DFT results

CsCl-type PdCu, -1.5% biaxial strain in the (110) plane | MEAM (force field) | mean atomic volume: 12.5 Å^3/atom [experimental value: unstrained PdCu (Pm-3m): volume = 13.34 Å³/atom (diffraction)]
fluorite-type PtGa2 (Fm-3m) | MACE-MPA-0 (machine-learned potential) | Hill-averaged shear modulus GH: 16.64 GPa | Hill Young's modulus EH: 47.01 GPa | elastic stiffness coefficient c11: 104.2 GPa | elastic stiffness coefficient c12: 82.26 GPa | elastic stiffness coefficient c44: 22.02 GPa | isotropic Poisson ratio (VRH): 0.412
trigonal CaZn2P2 (P-3m1), -3% uniaxial strain along [0001] | DFT-r2SCAN | direction-averaged hole mass mh (harmonic mean): 0.271 m_e | energy difference ΔE with respect to the unstrained lattice: 6.478 meV atom⁻¹ | applied uniaxial stress (σ > 0 for tension): -3.792 GPa
2H-SnS2 (P-3m1) | HSEsol | calculated band-gap energy: 2.01 eV [experimental value: band gap = 2.22 eV (CdI2 type, single crystal, 300 K, indirect, allowed transitions, optical absorption)]
body-centered cubic Ta, at 16 GPa | WC | average DOS within approximately ±0.2 eV of the Fermi level: 1.220 states/eV per atom | mean Fermi velocity ⟨vF⟩: 6.627 10⁵ m/s
hexagonal Lu (P63/mmc), +3% biaxial strain in the (0001) plane | DFT-PBEsol | average DOS within approximately ±0.2 eV of the Fermi level: 1.615 states/eV per atom | mean Fermi velocity ⟨vF⟩: 3.171 10⁵ m/s | Drude plasma energy ħω_p averaged over directions: 4.302 eV | intraband plasma energy for polarisation parallel to the basal plane: 3.653 eV | intraband plasma energy for polarisation parallel to the c axis: 5.369 eV | directionally averaged resistivity–mean free path product: 9.851 10⁻¹⁶ Ω m²
delafossite CuGaO2 (R-3m), at 2.5 GPa | vdW-DF-cx | softest optical mode frequency at q = 0 (negative if unstable): 116.1 cm-1
GaAs, -3% biaxial strain in the (111) plane | DFT-PBEsol | energy difference ΔE with respect to the unstrained lattice: 22.18 meV atom⁻¹ | average in-plane stress (tensile positive): -5.369 GPa